DFT results

Crystal & Symmetry & Case & lab value & Theory & Calculated direct gap E_g,dir [eV] \\
\hline
WMoSe4 & Pmmn & - & WMoSe4 (alloy, P63/mmc): smallest direct gap = 1.6 eV (80 K, reflectance) & HSE06@PBE & 1.586 \\
galena (lead sulfide) & Fm-3m & (1 1 0)-oriented surface, 4.2 Å thick & bulk PbS (rocksalt, Fm-3m): smallest direct gap = 0.41 eV (300 K) & DFT (PBEsol) & 1.858 \\
Na3In2CoO6 & C2/m & (0 1 0)-oriented surface, 4.7 Å thick & - & HSE06 hybrid DFT & 2.593 \\
BiSbTe3 & R3m & two-dimensional crystal, number of layers: 3 & - & PBE0@PBE & 0.965 \\
ordered Ga0.8Al0.2P & I-4m2 & (1 0 0)-oriented surface, 3.9 Å thick & - & r2SCAN meta-GGA & 2.331 \\
alpha-quartz silica & P3_121 & (0001)-oriented surface, 5.5 Å thick & bulk SiO2 (P42/mnm): optical gap = 8.75 eV (single crystal, 290 K, optical absorption threshold) & HSE06@PBE & 5.392 \\
zirconia & P4_2/nmc & (1 0 0)-oriented surface, 3.6 Å thick & ZrO2 (tetragonal, P42/nmc): smallest direct gap = 5.87 eV (film, nanostructure, 5 nm layers in Al2O3 nanolaminate, Al2O3 absorption subtracted, optical transmission and reflection) & HSE06 hybrid DFT & 5.240 \\
ordered W0.5Mo0.5Te2 & Cm & two-dimensional crystal, number of layers: 3 & - & DFT-LDA & 0.882 \\
zinc metatitanate & Pna2_1 & (0 1 0)-oriented surface, 7.6 Å thick & bulk ZnTiO3 (R-3): band gap = 3.06 eV & HSE06 hybrid DFT & 4.587 \\
Si & C2/m & - & Si (phase not stated): smallest direct gap = 3.4 eV (4.2 K, at the Γ point) & r2SCAN meta-GGA & 0.700 \\
corundum-type In2O3 & R-3c & (0001) surface, 4.9 Å film & bulk In2O3 (Ia-3): band gap = 2.93 eV (single crystal, photoelectron spectroscopy) & PBE+D3 & 1.275 \\
InSe & R3m & sheet, 2 layers & bulk InSe (rhombohedral, R3m): smallest direct gap = 1.35 eV & DFT-LDA & 1.001 \\